compound & space group & case & method & remark & result & measured \\
\hline
cubic rubidium trifluorozincate & - & biaxial ε$_∥$ = +0.5%, (111) plane & GGA-PBE & doubtful & reciprocal of the direction-averaged inverse hole effective mass 1.174 m_0 & - \\
ordered Na$_{0.5}$Li$_{0.5}$Cl$_{0.5}$I$_{0.5}$ & R3m & at 2 GPa & LDA & - & mean atomic volume 21.4 Å^3/atom & - \\
ordered MoS$_{1.5}$Se$_{0.5}$ & P2$_1$/m & +1.5% axial strain in the [010] direction & PET-OMat-S+D3(BJ) (machine-learned potential) & - & mean atomic volume 18.2 Å^3/atom & - \\
BiSbS3 & - & sheet, +2.4% biaxial strain in its plane & LDA & doubtful & ionization potential (IP) 6.16 eV & - \\
zinc-blende boron antimonide & - & - & PBE+D3(BJ) & - & ε(0) 11.9 & - \\
LuRe$_2$SiC & Cmcm & - & r²SCAN+rVV10 & - & DOS within ~0.2 eV of E$_F$ 0.414 states/eV per atom & - \\
HfTi$_4$V$_2$N$_7$ & R3m & - & SevenNet-l3i5 (machine-learned potential) & - & frequency of the lowest Γ-point optical mode (negative values denote imaginary frequencies) 69.44 cm^-1 & - \\
ordered W$_{0.5}$Mo$_{0.5}$S$_2$ & P$\bar{6}$m2 & +3.6% axial strain along [0001] at fixed cross-section & LDA & - & energy relative to the unstrained structure 2.273 meV atom⁻¹; σ (uniaxial, tension positive) 1.308 GPa & - \\
FeMg$_3$S$_8$ & R$\bar{3}$ & biaxial ε$_∥$ = -3%, (11$\bar{2}$0) plane & PET-OMat-S (machine-learned potential) & - & mean atomic volume 16.8 Å^3/atom & - \\
Zr$_3$Si$_3$N$_8$ & R3 & biaxial ε$_∥$ = -4.5%, (0001) plane & TPSS & - & reciprocal of the direction-averaged inverse hole effective mass 2.044 m_0 & - \\
CuZnSe$_2$ & R3m & biaxial ε$_∥$ = -1%, (0001) plane & LAK & - & DOS within ~0.2 eV of E$_F$ 0.470 states/eV per atom; avg. Fermi velocity v$_F$ 4.421 10⁵ m/s & - \\
Ti$_2$NbVSi$_4$ & Pmmm & biaxial ε$_∥$ = +3%, (001) plane & PBE+SOC & - & DOS within ~0.2 eV of E$_F$ 0.612 states/eV per atom & - \\
TaMoC$_2$ & P$\bar{3}$m1 & - & GGA-PBEsol & - & calculated VBM–CBM gap 0.00 eV & - \\
TaMnCoAl & F$\bar{4}$3m & - & LDA & - & mean atomic volume 12.4 Å^3/atom & - \\
ordered VSn$_{0.5}$Ge$_{0.5}$ & Pmmm & at 4 GPa & GGA-PBEsol & - & maximum distance from V to its first-shell neighbors 3.009 Å; dilatation ΔV/V -2.684 % & - \\
TiGeSi4N8 & F-43m & - & GFN1-xTB (tight binding) & without LO-TO splitting & highest-frequency Γ mode without LO–TO splitting 746 cm^-1 & - \\
ordered In$_{0.75}$Ga$_{0.25}$P & R3m & biaxial ε$_∥$ = -0.8%, (0001) plane & GFN1-xTB (tight binding) & - & mean atomic volume 25.1 Å^3/atom & - \\
Cd5SeTe4 & R3m & - & GGA-PBEsol & - & mean atomic volume 33.0 Å^3/atom & - \\
HfSn$_3$O$_8$ & P$\bar{4}$2m & at 2 GPa & r²SCAN & - & reciprocal of the direction-averaged inverse hole effective mass 1.297 m_0 & - \\
MnFePtNi$_5$ & P4/mmm & biaxial ε$_∥$ = -0.5%, (100) plane & GGA-PBEsol & - & total magnetic moment per atom 1.22 μB per atom & - \\
CuCNTe & R3m & - & GGA-PBEsol & - & electron effective mass 0.67 m_0 & - \\
Ge2ScGaS5 & P3m1 & at 8 GPa & rev-vdW-DF2 & - & mean atomic volume 17.8 Å^3/atom & - \\
CoNi3 & R-3m & -1% uniaxial strain along [0001] & GGA-PBEsol & - & DOS within ~0.2 eV of E$_F$ 1.218 states/eV per atom; avg. Fermi velocity v$_F$ 2.970 10⁵ m/s; spin polarization near the Fermi level -73.78 %; maximum spin magnetic moment on a single atom 1.731 μ_B; energy relative to the unstrained structure 1.532 meV atom⁻¹; σ (uniaxial, tension positive) -4.099 GPa & unstrained CoNi3 (alloy, Fm-3m): ordered moment 1.9 μB (for Co, neutron diffuse scattering) \\
Mn4Pt3Si & C2 & - & GGA-PBE & - & lattice parameter along the a axis 11.59 Å; b lattice parameter 7.019 Å; c-axis lattice parameter 6.883 Å; interaxial angle β in the conventional cell 122.3 degrees & - \\